| crystal | space group | case | method | result | lab value |
|---|---|---|---|---|---|
| NbSeTe | P3m1, #156 | Va_Se⁰ center (site 3 of 4), 36-atom supercell | PBE+D3(BJ) | density of states within about 0.4 eV of the Fermi level 0.671 states/eV per atom | - |
| Na4Mg2SeS3 | Fmm2 | - | DFT (PBEsol) | formation energy -1.10 eV per atom | - |
| Al8TaNb2Ti | Cm, #8 | - | PET-OMAD-S (machine-learned potential) | bulk modulus 124 GPa | - |
| CoFe | Pm-3m | (110) surface, 4.0 Å film | DFT (PBEsol) | surface energy 2.58 J/m² | - |
| orthorhombic RuB2 | - | Co_Ru center, substitution level 1/16 | r2SCAN meta-GGA | density of states within about 0.4 eV of the Fermi level 0.245 states/eV per atom | - |
| SnSi3Ge4 | P3m1, #156 | Si_Ge⁰ center (site 5 of 8), 48-atom supercell | DFT-LDA | calculated gap between filled and empty levels 0.000 eV | - |
| TaC | F-43m, #216 | - | r2SCAN meta-GGA | density of states within about 0.2 eV of the Fermi level 0.320 states/eV per atom; mean Fermi velocity 7.598 10⁵ m/s | - |
| YAl4N5 | C2/m | (100) surface, 4.3 Å film | DFT (PBEsol) | work function 5.05 eV | - |
| ZrTiO4 | I-4m2 | - | DFT (PBEsol) | lattice constant a 3.887 Å; lattice constant c 10.15 Å; density 4.400 g/cm³; mean distance to the nearest neighbour 1.980 Å; shortest distance between two atoms 1.966 Å | ZrTiO4 (orthorhombic, Pbcn): density 5.15 g/cm³ (theoretical density from unit cell) |
| ZnMgSe2 (11-20) | R3m, #160 | 6.2 Å thin film | PBE+D3 | calculated band gap 2.43 eV | - |
| Bi2Sb4Se2Te7 | Cm | sheet, 1 layer | PBE+D3(BJ) | formation energy -0.10 eV per atom | - |
| NiPdSi2 (100) | Pmn21, #31 | 5.1 Å thin film | DFT (PBE) | density of states within about 0.2 eV of the Fermi level 0.375 states/eV per atom | - |
| Si | P43212, #96 | - | DFT (PBE) | volume 18.3 Å³ per atom | Si (Fd-3m): volume 20.02 Å³/atom (diffraction) |
| tiemannite (HgSe) | - | (110) facet, 8.9 Å thin film | DFT (PBE) | electron affinity 4.78 eV | - |
| HfTiO4 | I-4m2 | (100) surface, 5.9 Å film | PBEsol+U | electron affinity 3.66 eV | - |
| BiSb3Se6 | - | Va_Se⁰ center (site 1 of 6) in a sheet, 20-atom supercell | HSE03 | ionization energy 5.04 eV | - |